AlGaGeN4Zn in I-4, temperature: 600, bands: hse06, doping: 21
functional: Boltzmann transport at a constant relaxation time (r2SCAN's bands fitted to HSE06's, with spin-orbit coupling)
maximum n-type power factor at 600 K (τ = 10 fs): 5.6 μW/(cm K²)
doping-optimised n-type power factor along the most favourable axis at 600 K for a 10 fs scattering time: 5.7 μW/(cm K²)
CRTA Seebeck coefficient α at a p-type doping level of 10²¹ cm⁻³ and 600 K: 184 μV K⁻¹
hole conductivity effective mass at p = 10²¹ cm⁻³ and 600 K: 1.25 m_0
complexity factor Nv*K* for p-type doping of 10²¹ carriers/cm³ at 600 K: 6.1
peak thermoelectric power factor (PF) for holes at 600 K with a constant relaxation time of 10 fs: 76.2 μW/(cm K²)

B2LaOsRu in F222
functional: r2SCAN, with independent particles
k_film(365 nm): 2.52
optical constant n of the film at a wavelength of 365 nm: 3.07

(111) Co7RhSc8 surface in Pm-3m
functional: r2SCAN meta-GGA
E_surf: 2.1 J m-2

KLiNaP7 in P2_12_12_1, temperature: 300
functional: r2SCAN meta-GGA
lattice contribution to the c-axis thermal conductivity at room temperature from Boltzmann transport theory at the r2SCAN level: 0.49 W m⁻¹ K⁻¹

B2O47Si18Zn8 in C2, compare: mixture
functional: RPBE against the same mixture relaxed again
RPBE formation energy with respect to the mixture of competing phases: 12 meV per atom

α-Cl2Mg in R-3m
functional: HSE06 hybrid DFT
calculated bandgap energy: 7.0 eV
lab value: band gap = 7.5 eV (estimated from Cl K X-ray emission and absorption spectra)

Ag6Mg9Sb8 in F-43m
functional: r2SCAN meta-GGA
formation energy from the elements: -0.3 eV/atom

BaThTe3 in Pnma, temperature: 300
functional: r2SCAN meta-GGA
lattice contribution to the c-axis thermal conductivity at room temperature from Boltzmann transport theory at the r2SCAN level: 0.44 W m⁻¹ K⁻¹